Computed values

| formula | symmetry | case | experiment | functional | result |
|---|---|---|---|---|---|
| antimony sulfoiodide (SbSI) | No. 62 | Sn on the Sb site, 1 in 8 | - | PBE+D3(BJ) | lattice constant a 8.444 Å; lattice constant b 4.033 Å; lattice constant c 10.16 Å; mean distance from the doped site to its 3 nearest neighbours 2.669 Å; change in volume per atom 0.037 % |
| WSSe | - | P substituting for S in a sheet, 1 in 12 | - | GGA-PBE | lattice constant a 3.264 Å; height between the outermost atoms 3.248 Å; mean distance from the doped site to its 3 nearest neighbours 2.411 Å; change in area per atom 0.697 % |
| epsilon-FeSi | P213 | - | a = 4.49 Å (cubic), density 6.1 g/cm³ (cubic, 298 K) | GGA-PBE | lattice constant a 4.448 Å; density 6.336 g/cm³; mean distance to the nearest neighbour 2.277 Å; shortest distance between two atoms 2.277 Å |
| iron diarsenide (FeAs₂) | No. 58 | - | a = 5.268, b = 5.963, c = 2.901 Å (diffraction, on the paper's own axes) | GGA-PBE | lattice constant a 5.313 Å; lattice constant b 6.000 Å; lattice constant c 2.892 Å |